## BaSrAuSb [F-43m]
PBEsol results
bulk modulus: 40 GPa

## cubic potassium tantalum oxide, -1.2% strain applied along the [001] axis
LAK results
energy relative to the unstrained cell: 2.838 meV/atom
uniaxial stress, positive in tension: -5.352 GPa

## NaIn₂BiI₆ [R3]
PET-MAD-S 1.6 (machine-learned potential) results
lowest optical phonon at the zone centre (negative if imaginary): 25.90 cm⁻¹

## KCdSbCl₆ [P312], (0001)-plane biaxial strain: -2%
SevenNet-0+D3(BJ) (machine-learned potential) results
volume: 30 Å³/atom

## ordered SrScIn₀.₇₅Ga₀.₂₅ [I4mm], -2% strain applied along the [110] axis
optB88-vdW results
density of states within about 0.4 eV of the Fermi level: 0.783 states/eV per atom

## Cs2CoS2F [P-3m1], +2.25% uniaxial strain along [0001]
r2SCAN results
lowest optical phonon at the zone centre (negative if imaginary): 46.23 cm⁻¹
mean electronic relative permittivity: 6.736
long-wavelength refractive index (mean over directions): 2.595

## CsI₃ (cesium triiodide) [R3̄m]
r2SCAN results
highest zone-centre vibration of the computed cell: 138.6 cm⁻¹

## ordered Sc₀.₂₅In₀.₅Al₀.₂₅N [Amm2], 4 GPa
r2SCAN results
lowest optical phonon at the zone centre (negative if imaginary): 85.52 cm⁻¹
mean lattice thermal conductivity at 300 K: 57.98 W/(m K)
mean lattice thermal conductivity at 300 K with a single isotope of each element: 58.37 W/(m K)

## Hf₂RhNi [P4/mmm]
PBEsol results
formation energy: -0.6 eV/atom

## Pd₄AuIn [C2/m], 6 GPa
r2SCAN results
calculated band gap: 0.0 eV

## TiIr₂ [Cmmm]
vdW-DF results
density of states within about 0.2 eV of the Fermi level: 0.668 states/eV per atom

## Cu₂Te₂Se [C2/m], keeping the Ag₂Te₂Se lattice
PBEsol results
density of states within about 0.2 eV of the Fermi level: 0.682 states/eV per atom

## ordered In₀.₅Ga₀.₂₅Al₀.₂₅As₀.₇₅P₀.₂₅ [Cm], (001)-plane biaxial strain: +2%, cell clamped out of plane
HSE06 results
lowest optical phonon at the zone centre (negative if imaginary): 58.23 cm⁻¹

## Na₂CuGaF₆ [C2/m], keeping the Ag₂CuGaF₆ lattice
r²SCAN+D4 results
static dielectric constant: 6

## GaBAl4N6 [Cm]
PBEsol results
mean electronic relative permittivity: 5.011
long-wavelength refractive index (mean over directions): 2.239

## Ti2W7 [P-3m1]
PBEsol results
density of states within about 0.2 eV of the Fermi level: 0.721 states/eV per atom
shear modulus (Hill average): 101.9 GPa
Young's modulus (Hill average): 271.6 GPa
elastic constant C11: 397.2 GPa
elastic constant C12: 210.2 GPa
elastic constant C13: 200.9 GPa

## Cd₅ZnS₄Se₂ [P3m1]
PET-OMAD-S+D3(BJ) (machine-learned potential) results
shear modulus (Hill average): 15.82 GPa
Young's modulus (Hill average): 43.78 GPa
elastic constant C11: 81.08 GPa
elastic constant C12: 52.63 GPa
elastic constant C13: 47.94 GPa
elastic constant C33: 107.4 GPa

## VTe₂ (vanadium ditelluride) [P3̄m1]
rVV10 results
lattice constant a: 3.753 Å
lattice constant c: 6.537 Å
density: 6.377 g/cm³
mean distance to the nearest neighbour: 2.742 Å
experiment: a = 3.689, c = 6.405 Å (CdI2 type)

## CuAlSe₂ (copper aluminium diselenide) [P4₂/m]
WC results
volume: 25 Å³/atom
experiment: CuAlSe2 (I-42d): volume 21.54 Å³/atom (diffraction)

## Ga4PAs2Sb [Pmm2], on the lattice of Al4PAs2Sb
PBEsol results
remark: doubtful: the gap is so narrow that the bands may be crossed or inverted
calculated smallest direct gap: 0.105 eV

## ZrSnTe₄ [I4̄]
r2SCAN results
hole mass (harmonic mean over directions): 0.529 m_e

## Mg2ScPb [P4/mmm], on the lattice of Mg2ScSn
PBEsol results
lowest optical phonon at the zone centre (negative if imaginary): 129.1 cm⁻¹

## ordered In₀.₅Al₁.₅NAs [P3m1], (112̄0)-plane biaxial strain: -0.5%
AM05 results
density of states within about 0.2 eV of the Fermi level: 0.079 states/eV per atom

## HfAu [P4/nmm], on the lattice of TaAu
PBEsol results
remark: without LO-TO splitting
highest zone-center phonon: 175 cm-1